{"compound": "β-PbF2", "method": "revTPSS", "lattice constant a [Å]": 5.938, "experiment": "a = 5.94 Å"}